First-principles data

| formula | space group | case | functional | remark | highest zone-center phonon [cm-1] | measured |
|---|---|---|---|---|---|---|
| Mg2ZnCdSe4 | Cm | +3% biaxial strain in the (010) plane, other dimensions held | r2SCAN meta-GGA | without LO-TO splitting | 275 | - |
| LuBiO₄ | C2/c | fixed ScBiO₄ cell | GGA-PBEsol | without LO-TO splitting | 670 | - |
| Ti₂MoC | C2/m | fixed Ti₂NbC cell | r2SCAN meta-GGA | without LO-TO splitting | 619 | - |
| beta-GaS | P63/mmc | +2.4% shear strain between [1-100] and [0001] | PET-MAD-S 1.6+D3(BJ) (machine-learned potential) | without LO-TO splitting | 365 | unstrained GaS (hexagonal layered, P63/mmc): highest zone-centre phonon = 360 cm⁻¹ (300 K, Raman spectroscopy) |
| AgGaSTe | I2₁2₁2₁ | - | r2SCAN meta-GGA | without LO-TO splitting | 322 | - |
| AuIn₅ | P4/mmm | - | r2SCAN meta-GGA | without LO-TO splitting | 105 | - |
| Hf₂MnIr | Fm3̄m | - | GGA-PBEsol | without LO-TO splitting | 214 | - |
| Au3VS3Se | R3m | - | MACE-MPA-0 (machine-learned potential) | without LO-TO splitting | 350 | - |
| LaNiBi | F4̄3m | - | PET-OMat-S (machine-learned potential) | without LO-TO splitting | 132 | - |
| RbAlC₂O₆ | R3̄ | - | r²SCAN+D3(BJ) | without LO-TO splitting | 1456 | - |
| AlPd3 | Pm-3m | - | GGA-PBEsol | without LO-TO splitting | 240 | - |
| SrAlGaGe2 | I-4m2 | - | r2SCAN meta-GGA | doubtful: it relaxed to a cell whose proportions differ from the given one's by over 8%; without LO-TO splitting | 293 | - |